{"formula": "Sr₂Zn₇Al", "sg": "P4̄m2, #115", "xc": "SevenNet-0 (machine-learned potential)", "remark": "without LO-TO splitting", "top zone-centre optical mode [cm⁻¹]": 191}
{"formula": "In₄Al₃As₄Sb₃", "sg": "R3m, #160", "xc": "PBEsol", "calculated energy gap [eV]": 0.0}
{"formula": "Mg₄PbP₂Sb₂", "sg": "P4/mmm, #123", "xc": "PBEsol", "V/N [Å3/atom]": 26}
{"formula": "ScFe5", "sg": "P6/mmm", "case": "+1.5% shear strain between [1-100] and [11-20]", "xc": "PBEsol", "DOS near E_F (about ±0.2 eV) [states/eV per atom]": 0.893, "spin polarisation in the vicinity of the Fermi level [%]": 2.44, "maximum site-projected spin moment [μB]": 1.909, "strain energy per atom [meV per atom]": 0.823, "shear stress [GPa]": 1.353}
{"formula": "CoNi₂Cu₃Al₆", "sg": "Pm, #6", "case": "under biaxial strain of +1.5% in the (001) plane", "xc": "PBEsol", "V/N [Å3/atom]": 12}
{"formula": "NaUO3", "sg": "Pm-3m", "xc": "SevenNet-l3i5 (machine-learned potential)", "bulk modulus [GPa]": 120}
{"formula": "TiPt₂S₆", "sg": "P3̄1m, #162", "xc": "rev-vdW-DF2", "conduction-band effective mass [m₀]": 1.33}
{"formula": "Sn₂GeSeTe₂", "sg": "P3m1, #156", "case": "under biaxial strain of -2% in the (0001) plane", "xc": "HSE12s", "calculated direct gap E_g,dir [eV]": 0.544}
{"formula": "33R-SiC", "sg": "R3m, #160", "case": "under biaxial strain of +1.2% in the (101̄0) plane", "xc": "PBEsol", "V/N [Å3/atom]": 11, "expt.": "unstrained SiC (P3m1): volume 10.34 Å³/atom (diffraction)"}
{"formula": "Ca₅Ir₃S₁₂", "sg": "P6̄2m, #189", "case": "uniaxial strain ε = +1.6% along [11̄00]", "xc": "r²SCAN", "lattice parameter a [angstrom]": 11.36, "cell length c [angstrom]": 3.699, "ρ_calc [g/cm^3]": 4.725, "⟨d_NN⟩ [angstrom]": 2.490, "distance from calcium to the closest atom in its first coordination shell [angstrom]": 2.751, "longest center-to-vertex distance in the Ca coordination polyhedron [angstrom]": 2.966}
{"formula": "Fe₇Pb", "sg": "I4/mmm, #139", "xc": "MACE-MPA-0 (machine-learned potential)", "V/N [Å3/atom]": 13}
{"formula": "BaRh₂Sn", "sg": "P6₃/mmc, #194", "case": "(101̄0) plane strained biaxially by -3%, remaining dimensions unchanged", "xc": "PBEsol", "calculated energy gap [eV]": 0.0}
{"formula": "AlB₂As₃", "sg": "P6₃mc, #186", "xc": "sX-LDA", "calculated direct gap E_g,dir [eV]": 0.945, "optical transition energy (median) [eV]": 5.393}
{"formula": "Sc₂O", "sg": "I4₁/amd, #141", "xc": "PBEsol", "V/N [Å3/atom]": 15}
{"formula": "alpha-Ga4GeO8", "sg": "C2/m", "case": "-3% uniaxial strain along [010]", "xc": "r²SCAN", "V/N [Å3/atom]": 11, "expt.": "unstrained Ga4GeO8 (C2/m): volume 10.84 Å³/atom (diffraction)"}
{"formula": "InGaS3", "sg": "P63/mmc", "xc": "HSEsol", "calculated energy gap [eV]": 0.8, "expt.": "InGaS3 (P61): band gap 2.73 eV (imaging spectroscopic ellipsometry)"}